First-principles data

wurtzite indium(III) phosphide by r²SCAN+D4 => volume 25 Å³ per atom [measured: InP (F-43m): volume = 25.27 Å³/atom (diffraction)]
CuGaBiI (P63mc) by GGA-PBE => volume 31 Å³ per atom
ScAlN2 (R-3m) by GGA-PBE => volume 10 Å³ per atom
ordered Hf₀.₇₅Ti₀.₂₅O₂ (P4̄m2, no. 115) by r²SCAN => volume 11 Å³ per atom
NbSi4CGe4 (R3m) by LDA => volume 19 Å³ per atom
PbPd₂V (Fm3̄m, no. 225) by GGA-PBE (remark: not the ground state) => volume 18 Å³ per atom
hcp rhenium by GGA-PBE => volume 15 Å³ per atom [measured: volume = 14.71 Å³/atom (diffraction)]
B2 LuIr (Pm-3m) by LAK => volume 19 Å³ per atom [measured: volume = 18.50 Å³/atom (diffraction)]
MgAgAs-type SnAuEr by SevenNet-0 (machine-learned potential) => volume 25 Å³ per atom [measured: volume = 24.02 Å³/atom (diffraction)]
ordered InBr₀.₅I₀.₅ (Cm, no. 8), biaxial ε∥ = +2%, (001) plane by PET-OMAD-S (machine-learned potential) => volume 33 Å³ per atom
CsCl-type FeV by AM05 => volume 11 Å³ per atom [measured: volume = 12.32 Å³/atom (diffraction)]
ordered Cd₀.₅Mg₀.₅S (R3m, no. 160), biaxial ε∥ = +1.5%, (0001) plane by GGA-PBE => volume 25 Å³ per atom
LaRu3Si2 (P6/mmm) by PET-OMat-S (machine-learned potential) (remark: doubtful: it relaxed to a cell whose proportions differ from the given one's by over 8%) => volume 17 Å³ per atom [measured: LaRu3Si2 (P63/m): volume = 16.55 Å³/atom (diffraction)]
In2GaAl2Sb5 (Cm) by vdW-DF2 => volume 36 Å³ per atom
GaInPSb (P3m1, no. 156) by PET-OMat-S (machine-learned potential) => volume 28 Å³ per atom
Nb₅C₆ (P6₃/mcm, no. 193) by GGA-PBEsol => volume 12 Å³ per atom
rhombohedral germanium monoselenide (R3m, no. 160) by rSCAN (remark: doubtful: it relaxed to a cell whose proportions differ from the given one's by over 8%) => volume 24 Å³ per atom [measured: GeSe (Pnma): volume = 22.91 Å³/atom (diffraction)]
Ga₂NP (R3m, no. 160) by GGA-PBE => volume 16 Å³ per atom
InZn₂AgS₄ (I4̄2m, no. 121) by GGA-PBEsol => volume 21 Å³ per atom
diindium pentatelluride (I4/m, no. 87) by CHGNet 0.3.0 (machine-learned potential) => volume 37 Å³ per atom [measured: In2Te5 (C2/c): volume = 35.19 Å³/atom (diffraction)]
Bi5Sb3 (R3m), at 3 GPa by r²SCAN+rVV10 => volume 32 Å³ per atom
ZnCdMg₆S₈ (Cmmm, no. 65) by revPBE+D3 => volume 18 Å³ per atom
Cu₂AgCo (Pmm2, no. 25), uniaxial strain ε = +1.6% along [001] by GGA-PBEsol => volume 13 Å³ per atom
ZnCd₅S₂Se₄ (P3m1, no. 156) by PET-OMat-S (machine-learned potential) => volume 28 Å³ per atom